First-principles data

Task: estimate the PBEsol result for a two-dimensional structure of SnSe (in-plane strain: +1.5%, biaxial).
Answer: valence band maximum below the vacuum level 4.4 eV

Measurements on unstrained CdSe (P63mc) find a volume of 28.05 Å³/atom (diffraction).
Q: What does HSE06 give for CdSe (No. 136) (under biaxial strain of +4.5% in the (100) plane)?
A: The volume is 31 Å³/atom.

Task: estimate the PBEsol result for GdRbSeS (No. 10).
Answer: formation energy -1.8 eV per atom

Task: estimate the LDA+SOC result for ordered Cs₁.₅Rb₀.₅PdH₂ (No. 38).
Answer: calculated direct gap Eg,dir 0.992 eV

Q: What does PET-MAD-S 1.6 (machine-learned potential) give for Zr₃Ge₄ (No. 63) (under biaxial strain of +2% in the (100) plane)?
A: The volume is 19 Å³/atom.

Task: estimate the PBEsol result for InScSe₃ (No. 11) (remark: without LO-TO splitting).
Answer: highest-frequency Γ mode without LO–TO splitting 278 cm-1

Task: estimate the PBEsol result for BiLi₅O₅ (No. 12).
Answer: hole conductivity effective mass (directional harmonic mean) 1.185 m0

Task: estimate the r²SCAN result for Pd6SbTe2 (I4mm) (at 7.5 GPa).
Answer: DOS within ~0.2 eV of EF 0.514 states/eV per atom

When unstrained Fe3Ge (cubic L1_2 (ε1), Pm-3m) is measured, the saturation moment per atom is 1.65 μB (0 K).
Q: What does TPSS give for Fe3Ge (Pm-3m) (+2% biaxial strain in the (001) plane)?
A: The magnetic moment per atom is 1.7 μ_B/atom.

Q: What does SevenNet-0 (machine-learned potential) give for SnHf₂Mg₂O₈ (No. 12)?
A: The lowest q = 0 optical phonon frequency ν_opt (minus sign if imaginary) is 77.37 cm-1.

Q: What does HSE06 give for MoCs₃O₃F₃ (No. 146)?
A: The calculated direct gap Eg,dir is 5.675 eV.

Task: estimate the SevenNet-0 (machine-learned potential) result for FeRu₂Nb (No. 123).
Answer: lowest q = 0 optical phonon frequency ν_opt (minus sign if imaginary) 60.84 cm-1

Q: What does HSE06+BSE give for TlF (Cmcm)?
A: The binding energy of the first direct exciton is 0.440 eV.

Task: estimate the r²SCAN result for BiCu₂Mg₂Sb (No. 115).
Answer: formation energy -0.2 eV per atom

Task: estimate the r²SCAN result for GaPdRhMn (No. 216).
Answer: DOS within ~0.2 eV of EF 0.433 states/eV per atom, average band velocity magnitude at EF 5.256 10⁵ m/s, spin polarization around the Fermi energy -3.05 % and maximum site-projected spin moment 4.011 μB

Q: What does SCAN give for YSi₃ (No. 139)?
A: The calculated electronic band gap is 0.0 eV.

Task: estimate the r²SCAN+D3(BJ) result for Mo₃NbSe₆Te₂ (No. 156) (under biaxial strain of -0.8% in the (0001) plane).
Answer: volume 22 Å³/atom

Q: What does vdW-DF2 give for RuCoP₂ (No. 11) (remark: doubtful: it includes the strain energy of another functional's geometry)?
A: The formation energy is -0.2 eV per atom.

Q: What does PBEsol+SOC give for Ti₁₇O₄₇ (No. 10)?
A: The magnetic moment per atom is 0.4 μ_B/atom.

Experimentally, HfSi (Pnma) has a formation enthalpy of -142.26 kJ/mol.
Task: estimate the rSCAN result for FeB-type HfSi (remark: doubtful: it includes the strain energy of another functional's geometry).
Answer: formation energy -0.9 eV per atom

As measured, unstrained Bi2O2Se (I4/mmm) has a hole mass of 2.41 m_e (single crystal, longitudinal, ARPES).
Q: What does LDA give for Bi₂O₂Se (No. 139) (under uniaxial strain of -1.5% in the [100] direction) (remark: doubtful: the gap is so narrow that the bands may be inverted)?
A: The hole conductivity effective mass (directional harmonic mean) is 0.423 m0.

Task: estimate the HSE06 result for CmPt₂ (No. 227).
Answer: magnetic moment per atom 2.4 μ_B/atom

Q: What does r²SCAN give for Zn₄SnSe₅ (No. 139) (under 10 GPa pressure)?
A: The DOS within ~0.2 eV of EF is 0.181 states/eV per atom.

Task: estimate the CHGNet 0.3.0 (machine-learned potential) result for IrCaNaH₆ (No. 129) (under biaxial strain of -0.8% in the (001) plane).
Answer: volume 11 Å³/atom

Task: estimate the N12 result for Ni₃Co₇ (No. 12).
Answer: formation energy 0.0 eV per atom

Task: estimate the HSE06 result for Pb5ZnSe6 (C2/m) (+2% uniaxial strain along [001]).
Answer: calculated electronic band gap 1.1 eV

Q: What does r²SCAN give for In₇Te₁₀ (No. 155) (under biaxial strain of +1.5% in the (0001) plane)?
A: The E(ε) − E(0) is 1.379 meV/atom and the avg. in-plane stress (+ = tension) is 0.400 GPa.

Q: What does HSE06 give for Sc3As2Se (P63/mmc)?
A: The DOS within ~0.4 eV of EF is 0.247 states/eV per atom.

Task: estimate the MACE-MPA-0 (machine-learned potential) result for Ir2CoAl4 (P4/mmm) (on the lattice of Cu2CoAl4).
Answer: G_VRH 90.79 GPa, Young's modulus (Voigt–Reuss–Hill average) 240.9 GPa, second-order elastic constant C11 386.7 GPa, second-order elastic constant C12 124.7 GPa, second-order elastic constant C13 171.2 GPa and second-order elastic constant C33 382.9 GPa

Task: estimate the PBEsol result for Pt₂ZrSi₃ (No. 139).
Answer: formation energy -0.8 eV per atom

Task: estimate the PBEsol+SOC result for GaFeCr₂N (No. 123).
Answer: magnetic moment per atom 0.3 μ_B/atom

Task: estimate the optB88-vdW result for C₁₆H₆S₆ (No. 15).
Answer: hole conductivity effective mass (directional harmonic mean) 1.342 m0